Simulation summary

Compound	Symmetry	Case	Theory	Remark	Result	experimental value
LiSr<sub>4</sub>B<sub>3</sub>N<sub>6</sub>	Im-3m	-	HSE	-	calculated widest gap near the Fermi level 3.223 eV; calculated gap between filled and empty levels 3.223 eV	-
2H-NbSe<sub>2</sub>	-	-	optB88-vdW	-	density of states within about 0.4 eV of the Fermi level 0.742 states/eV per atom	-
half-Heusler MgNiSb	F-43m	Cd substituting for Mg, 25% Cd	LDA	-	density of states within about 0.4 eV of the Fermi level 0.466 states/eV per atom	-
FeIr<sub>2</sub>(0 0 1) slab	C2/m	12.1 Å thick	GGA-PBEsol	not the ground state	work function 5.4 eV	-
InGaZnO<sub>4</sub>(11-20) slab	R3m	8.3 Å thick	HSE06+D3(BJ)	-	calculated smallest direct gap 3.140 eV	bulk InGaZnO4 (R-3m): band gap = 3.5 eV (single crystal)
Li<sub>2</sub>LaYTe<sub>4</sub>	P2/m	-	v2-sregTM	-	calculated widest gap near the Fermi level 1.219 eV; calculated gap between filled and empty levels 1.219 eV	-
SnPt<sub>2</sub>SSe<sub>5</sub>	P3m1	neutral selenium monovacancy (VSe) (site 3 of 5), 36-site supercell, all Δμ = 0 relative to the elemental phases	r2SCAN+D3(BJ)	-	defect formation energy 1.6 eV	-
1T-PtS2	P-3m1	-	GFN1-xTB (tight binding)	-	volume 16 Å³ per atom	volume = 18.26 Å³/atom (diffraction)
InSb<sub>2</sub>Te<sub>2</sub>Se<sub>2</sub>	P2/m	-	MS1	doubtful: it includes the strain energy of another functional's geometry	energy of formation -0.2 eV per atom	-
NbPd<sub>12</sub>Sn<sub>3</sub>	P4/mmm	arsenic atom occupying a tin lattice site (AsSn) (site 2 of 2), 1-in-6 replacement	r²SCAN	-	lattice constant a 3.973 Å; lattice constant c 15.96 Å; mean distance from the doped site to its 12 nearest neighbours 2.831 Å; change in volume per atom -0.498 %	-
Sr<sub>3</sub>As<sub>2</sub>(0 1 0) slab	Immm	11.9 Å thick	TM	-	ionization potential 3.1 eV	-
Ag<sub>2</sub>Sn	P-62m	zinc atom occupying a silver lattice site (ZnAg) (13-fold site), 1-in-18 replacement	SevenNet-l3i5 (machine-learned potential)	-	substitution energy 0.2 eV	-